Calculated properties

Crystal; Space group; Case; Method; Remark; Atomic volume [Å³ per atom]; experimental value
CdSiN2; R3m; -; MACE-MPA-0+D3(BJ) (machine-learned potential); -; 12.2; -
MnFePtNi; Pmmm; +1.5% [100] uniaxial strain; DFT-PBE; -; 13.1; -
beta-NiMn; -; at 10 GPa; DFT-PBEsol; -; 11.2; NiMn (Pm-3m) at ambient pressure: volume 13.23 Å³/atom (diffraction)
α-quartz SiO₂; -; at 1.5 GPa; SevenNet-l3i5 (machine-learned potential); -; 12.8; SiO2 (P3221) at ambient pressure: volume 12.57 Å³/atom (diffraction)
ScBiFe₂O₆; R3; ferromagnetically ordered; DFT (LDA); -; 10.6; -
TiNb₅N₆; P6̄m2; -; DFT-PBEsol; -; 10.2; -
hexagonal ZnTe; P6₃mc; -; DFT-PBE; -; 29.5; volume 27.59 Å³/atom (diffraction)
Sr₂VMoO₆; Fm3̄m; -; DFT-PBEsol; "not the ground state; doubtful"; 11.7; -
LiAgTe; P4/nmm; -; DFT-PBEsol; -; 20.1; -
Zn₂CdHgTe₄; P4̄2m; -; DFT-PBE; -; 32.9; -
ordered GeSe₀.₇₅Te₀.₂₅; Pm; -2.4% (001) biaxial strain; DFT (LDA); doubtful: it relaxed to a cell whose proportions differ from the given one's by over 8%; 21.8; -
SrCaHfNbO6; I-4; -; MACE-MPA-0 (machine-learned potential); -; 13.4; -
InGa5P6; Cm; -; DFT (r2SCAN); -; 21.1; -
rock-salt LiCl; -; -; PBE+D3(BJ); -; 16.0; volume 17.00 Å³/atom (diffraction)
BiFeS₃; R3m; -; DFT-PBEsol; -; 19.8; -
Cd₂HgF₆; P3̄m1; +1.5% (0001) biaxial strain; MACE-MPA-0 (machine-learned potential); -; 14.4; -
Cs₂TiPCl; P6̄m2; -; PET-OMat-S (machine-learned potential); -; 38.0; -
MnFeTiO₅; Cm; -; PET-OMat-S (machine-learned potential); -; 11.9; -
ScInGa₂O₆; R3; -0.75% (0001) biaxial strain; PET-MAD-S 1.6 (machine-learned potential); -; 10.7; -
SrCaRu₂O₆; I4̄2m; -1% [100] uniaxial strain; SevenNet-0 (machine-learned potential); -; 12.1; -
ZrWSi; Ima2; -; RPBE; -; 17.0; -
WMo₂; Fmmm; -; vdW-DF-cx; -; 15.6; -
CuAl; Pm-3m; -; DFT-PBEsol; -; 13.0; CuAl (C2/m): volume 14.03 Å³/atom (diffraction)
CoPd; Cmmm; -; DFT-PBEsol; -; 12.7; -